## hcp Ag [P63/mmc]
EAM (force field) results
c44: 22.20 GPa
Poisson's ratio (Voigt–Reuss–Hill average): 0.369
polycrystalline longitudinal elastic wave velocity vl: 3.734 km s⁻¹
aggregate shear-wave velocity VS: 1.701 km s⁻¹
ΘD (elastic): 221.1 K
lab value: Ag (Fm-3m): Poisson's ratio 0.367 (293 K, isotropic aggregate), longitudinal speed of sound 3.6 km/s (approximate), transverse speed of sound 1.66 km/s (polycrystal); Ag (fcc, Fm-3m): Debye temperature 225 K (bulk value)

## Sr2HfRuO6 (strontium hafnium ruthenium oxide) [#123]
SevenNet-0 (machine-learned potential) results
c44: 59.56 GPa